Calculated properties

DFT (PBEsol) gives CaAs (P-62m) a volume of 25.6 Å3/atom. In experiments on CaAs (P-62m), the volume is 26.39 Å³/atom (diffraction).
SG4 gives gamma-tellurium dioxide a volume of 15.1 Å3/atom. In experiments on it, the volume is 15.23 Å³/atom (diffraction).
DFT (LDA) predicts that Ni4LuMg (No. 216) has a volume of 12.9 Å3/atom.
DFT (r2SCAN) predicts that Zn2Pb2SeTe3 (No. 115) (at 3 GPa) has a volume of 32.1 Å3/atom.
SevenNet-l3i5 (machine-learned potential) predicts that Ag3Lu2Y (No. 123) has a volume of 23.2 Å3/atom.
MACE-MPA-0 (machine-learned potential) predicts that GaFeU (No. 189) (+1.6% uniaxial strain along [0001]) has a volume of 16.4 Å3/atom.
DFT (r2SCAN) predicts that PtVTi2 (No. 40) has a volume of 15.0 Å3/atom.
DFT (PBEsol) gives Ru2MoTi3 (No. 123) a volume of 14.5 Å3/atom.
rVV10 gives C8H9NOS (No. 2) a volume of 9.7 Å3/atom. In experiments on C8H9NOS (P-1), the volume is 10.35 Å³/atom (223 K, diffraction).
SevenNet-l3i5 (machine-learned potential) predicts that MgGeH6 (No. 148) has a volume of 10.5 Å3/atom.
PET-MAD-S 1.6 (machine-learned potential) gives Mg2Fe2Ge2N (C2/m) (+0.5% biaxial strain in the (010) plane) a volume of 14.1 Å3/atom.
PET-OMat-S (machine-learned potential) gives hexagonal yttrium oxide (No. 164) (-2.4% uniaxial strain along [1-100]) a volume of 13.7 Å3/atom. Experimentally, unstrained Y2O3 (Ia-3) has a volume of 14.81 Å³/atom (diffraction).
DFT (LDA) predicts that YAgRb2F6 (No. 225) has a volume of 17.5 Å3/atom.
DFT (PBEsol) predicts that Ti2ZrRuN4 (P-6m2) has a volume of 10.2 Å3/atom.
hybrid DFT (HSE06) gives SnSiO3 (No. 160) a volume of 10.0 Å3/atom.
mBEEF gives ScRuC2 (P4/nmm) a volume of 11.6 Å3/atom.